* GaTe, ultrathin sheet, +1.5% biaxial strain in its plane: GGA-PBEsol calculated band gap 1.41 eV
* SrAg2ZrSn2 (R3m, no. 160), +0.8% biaxial strain in the (0001) plane: AM05 volume 25.5 Å³/atom
* BaCdSb2 (I4/mmm, no. 139): GGA-PBE volume 32.7 Å³/atom
* Ga4PAs2Sb (Amm2, no. 38): vdW-DF2 formation energy -0.27 eV/atom
* HfGeSi2O8 (Pmmm, no. 47): SevenNet-0 (machine-learned potential) lowest optical phonon at the zone centre (negative if imaginary) -88.22 cm⁻¹
* ZnN4H8Br2 (C2/m): GLLB-SC calculated band gap 7.26 eV
* Ni3Pb2Se2 shandite, -0.75% biaxial strain in the (10-10) plane: GGA-PBEsol lattice constant c 14.12 Å, density 9.804 g/cm³, mean distance to the nearest neighbour 2.430 Å, shortest distance from Ni to its first shell of neighbours 2.280 Å, longest distance from Ni to its first shell of neighbours 2.281 Å, strain normal to the (10-10) plane 0.888 % [experimental value: unstrained Ni3Pb2Se2 (R-3m): a = 5.617, c = 14.286 Å (diffraction)]
* Sc3AlN4 (P4/mmm, no. 123), +2.4% uniaxial strain along [110]: HSEsol calculated band gap 1.02 eV
* AgAl3 (R-3m), on the lattice of NiAl3: GGA-PBE mean distance to the nearest neighbour 2.635 Å, mean distance from the Ag site to its 6 nearest neighbours 2.654 Å
* NbOTe (Pmn21, no. 31): rSCAN calculated band gap 0.00 eV
* GdPd2Cd4 (P42/mnm, no. 136): PBE+U largest spin moment on one atom 6.930 μB
* Lu2ScInN4 (R3m): PET-MAD-S 1.6+D3(BJ) (machine-learned potential) (remark: without LO-TO splitting) highest zone-center phonon 637 cm-1
* tetragonal YOCl (P4/nmm), +3% biaxial strain in the (001) plane: mBJ electron effective mass 0.93 m_e
* GaLuO3 (Cm, no. 8): vdW-DF-cx (remark: doubtful: the cells may differ in a second way, such as a distortion that only some of them made, so their differences needn't come from the stated change) formation energy -2.81 eV/atom
* CdHgBr4, ultrathin sheet, +1.6% uniaxial strain in its plane, at right angles to a shortest lattice vector: GGA-PBE ionization potential 7.07 eV
* ReO3-type WO3: r²SCAN transverse speed of sound in a polycrystal 4.428 km/s, elastic Debye temperature 613.6 K [experimental value: WO3 (phase not stated): Debye temperature 380 K (1 to 55 K, calorimetric, heat capacity)]